Q: What does r2SCAN meta-GGA give for TaAl4 (space group I4/m)?
A: The atomic volume is 16.0 Å3/atom.

Q: What does rVV10 give for HfZr2Se5S (space group Cm)?
A: The atomic volume is 25.5 Å3/atom.

Q: What does PET-MAD-S 1.6 (machine-learned potential) give for AuLaSb2 (space group No. 129)?
A: The atomic volume is 26.4 Å3/atom.
When it is measured, the volume is 25.66 Å³/atom (diffraction).

Task: estimate the DFT-LDA result for K4CdP2 (space group R-3m).
Answer: atomic volume 32.9 Å3/atom

Task: estimate the r2SCAN meta-GGA result for SSe3Sn5Te (space group No. 160).
Answer: atomic volume 28.3 Å3/atom

Q: What does r2SCAN meta-GGA give for CN3TaZr3 (space group No. 25)?
A: The atomic volume is 11.9 Å3/atom.

Task: estimate the r2SCAN+D3(BJ) result for SbScSe3 (space group No. 11) (+1% strain applied along the [100] axis).
Answer: atomic volume 26.3 Å3/atom

Q: What does WC give for O3SbY (space group No. 160)?
A: The atomic volume is 17.4 Å3/atom.

Task: estimate the PBEsol+D3 result for Br4CsH2Rb (space group No. 97).
Answer: atomic volume 31.5 Å3/atom

Task: estimate the GGA-PBEsol result for Rh2Sn2Sr (space group No. 69).
Answer: atomic volume 22.1 Å3/atom

Q: What does r2SCAN meta-GGA give for GaPPt5 (space group No. 123) (-1.5% strain applied along the [110] axis)?
A: The atomic volume is 15.0 Å3/atom.

Task: estimate the SOGGA result for C2Ge2Nb3Sn (space group No. 25).
Answer: atomic volume 17.8 Å3/atom

Task: estimate the PET-OMat-S (machine-learned potential) result for disilicon dinitride oxide (Si2N2O) (space group No. 36) (-1.5% strain applied along the [001] axis).
Answer: atomic volume 12.0 Å3/atom
Measurements on unstrained Si2N2O (Cmc21) find a volume of 11.76 Å³/atom (diffraction).

Task: estimate the GGA-PBEsol result for Pd2Ti (space group No. 139) (-3% strain applied along the [001] axis).
Answer: atomic volume 14.8 Å3/atom

Task: estimate the PET-OMat-S (machine-learned potential) result for η-Mn3N2 (space group I4/mmm).
Answer: atomic volume 9.7 Å3/atom

Task: estimate the AM05 result for La4S4SeTe (space group No. 12).
Answer: atomic volume 34.1 Å3/atom